Computed values

[PET-OMat-S (machine-learned potential)] ScHfCu₂ (space group P4/mmm): volume = 17 Å^3/atom
[PBEsol] MgSiN₂ (space group R-3m): volume = 8 Å^3/atom
[LDA] ordered Sn₀.₅Ge₀.₅PbSe₂ (space group P4/mmm): volume = 26 Å^3/atom
[PBEsol] Ag4SO (space group P-43m): volume = 21 Å^3/atom
[PET-OMAD-S (machine-learned potential)] wurtzite ZnS (space group P63mc): volume = 19 Å^3/atom [experimental value: volume 19.81 Å³/atom (diffraction)]
[PW91] Li₂SnN₂ (space group P-3m1): volume = 11 Å^3/atom
[r2SCAN+rVV10] PbSb2Te4 (space group R-3m): volume = 33 Å^3/atom
[LDA] CrGaS₂Br₂ (space group Pmm2): volume = 22 Å^3/atom
[LDA] NbAsO₅ (space group P4/nmm): volume = 13 Å^3/atom
[optB88-vdW] body-centered cubic Ta: volume = 18 Å^3/atom [experimental value: volume 18.06 Å³/atom (diffraction)]
[PBE] sudburyite (PdSb): volume = 21 Å^3/atom [experimental value: volume 20.10 Å³/atom (diffraction)]
[PET-OMat-S (machine-learned potential)] PtCo2Si6 (space group Immm): volume = 14 Å^3/atom
[PBEsol] ordered SrCaSn₀.₅Ge₀.₅ (space group Pmn2₁): volume = 32 Å^3/atom
[PBE] KNa2AuO (space group P4/mmm): volume = 23 Å^3/atom
[PBEsol] InGa3C3 (space group P-6m2): volume = 14 Å^3/atom
[PBEsol] TlAlPAs (space group P3m1): volume = 25 Å^3/atom
[PBE] CoNi2Al2 (space group Imm2): volume = 12 Å^3/atom
[PBEsol] Ga2AlSb3 (space group Imm2): volume = 29 Å^3/atom
[EAM (force field)] CoCuAl (space group F-43m): volume = 15 Å^3/atom
[PBE+U] Cu3AgO2 (space group R-3m) (remark: doubtful: it relaxed to a cell whose proportions differ from the given one's by over 8%): volume = 15 Å^3/atom
[r²SCAN] zinc-blende Si₀.₅Ge₀.₅: volume = 21 Å^3/atom
[PET-OMat-S (machine-learned potential)] FeTa2O6 (space group P42/mnm): volume = 12 Å^3/atom [experimental value: volume 11.58 Å³/atom (diffraction)]
[r²SCAN] BiSbSeTe2 (space group Cm): volume = 34 Å^3/atom
[LDA] Ba2ScGaO4F2 (space group I4/mmm): volume = 13 Å^3/atom